How well do first-principles methods describe (H3O)F (Pnma)?

### Volume
| source | value | notes |
|---|---|---|
| PBE+D3(BJ) | 8.25 Å³/atom | calculated |
| SevenNet-0+D3(BJ) (machine-learned potential) | 8.039 Å³/atom | calculated |
| r²SCAN+rVV10 | 7.25 Å³/atom | calculated |
| lab | 8.03 Å³/atom | diffraction |